First-principles data

| Formula | Symmetry | Case | Method | Remark | Calculated band gap [eV] | measured |
|---|---|---|---|---|---|---|
| Li7SbO6 | #146 | - | GGA-PBE | - | 3.8 | - |
| scandium bismuth aluminum oxide ScBiAl2O6 | #146 | uniaxial [0001] strain of -0.8% | PBE0 | doubtful: the step to a band edge, which was taken from another method's bands, may not hold here | 4.9 | - |
| SnSSe | #9 | - | GGA-PBEsol | - | 1.0 | SnSSe (alloy, P-3m1): band gap = 1.59 eV (nanostructure, diffuse reflectance) |
| Sn2SSe3 | #10 | - | r2SCAN+rVV10 | - | 0.8 | - |
| matlockite (PbFCl) | - | 1 GPa | HSE06@PBE | - | 4.4 | PbFCl (P4/nmm) at ambient pressure: band gap = 5.2 eV (single crystal, reflection spectroscopy) |
| 4H-SiC | P63mc | -1.6% biaxial strain in the (0001) plane | PBE0 | - | 4.0 | unstrained SiC (4H, P63mc): band gap = 3.27 eV |
| Al4Te2SeS | P3m1 | - | HSE06@PBE | - | 1.6 | - |
| Mg3PAs | #67 | uniaxial [001] strain of -2.4% | HSE06 hybrid DFT | - | 1.2 | - |
| silver arsenide (Ag3As) | #25 | biaxially strained by +2% in the (001) plane, cell otherwise fixed | GGA-PBEsol | - | 0.0 | - |
| bismuth monoiodide (BiI) | #194 | - | PW91 | - | 0.0 | BiI (C2/m): band gap = 0.12 eV (at 316 K, by angle-resolved photoemission, on a single crystal) |
| potassium iodide (KI) | #221 | ε_biax = +2.4% in the (110) plane | HSE06@PBE | - | 4.2 | unstrained KI (Fm-3m): band gap = 6.17 eV |
| hafnium tin oxide HfSnO4 | #14 | uniaxial [001] strain of +2% | GGA-PBEsol | - | 2.5 | - |